First-principles data

Ti3In5 (space group Pmmm) | DFT (PBEsol) | volume: 19.3 Å³ per atom
tantalum aluminum germanide (TaAlGe) (space group Cmcm) | DFT (r2SCAN) | volume: 16.2 Å³ per atom
At3P (space group R-3), +1.5% (0001) biaxial strain | r2SCAN+D3(BJ) | volume: 41.9 Å³ per atom
cesium mercury thallium chloride (CsHgTlCl6) (space group P312), +2% strain applied along the [11-20] axis | DFT (r2SCAN) | volume: 35.4 Å³ per atom
lanthanum scandate (space group P3m1) | DFT (LDA) | volume: 13.1 Å³ per atom; vs measured: LaScO3 (Pnma): volume 13.31 Å³/atom (diffraction)
AlMoIrRh intermetallic (space group Pmmm) | DFT (LDA) | volume: 14.0 Å³ per atom
Cd2HgZnS4 (space group R3m) | MACE-MPA-0 (machine-learned potential) | volume: 25.0 Å³ per atom
Cr4PtPdNi2 intermetallic (space group Cmmm), at 10 gigapascals | DFT (r2SCAN) | volume: 11.7 Å³ per atom
Cu2H3O10RbS2 (space group C2/m) | DFT (PBEsol) (remark: not the ground state) | volume: 11.0 Å³ per atom
TaPd8 intermetallic (space group I4/mmm) | MS-B86bl | volume: 14.9 Å³ per atom
barium cobalt germanide (BaCo2Ge) (space group P63/mmc), at 3 gigapascals | DFT (r2SCAN) (remark: doubtful) | volume: 20.8 Å³ per atom
silver lutetium telluride (AgLuTe2) (space group R-3m) | PET-OMAD-S+D3(BJ) (machine-learned potential) | volume: 25.6 Å³ per atom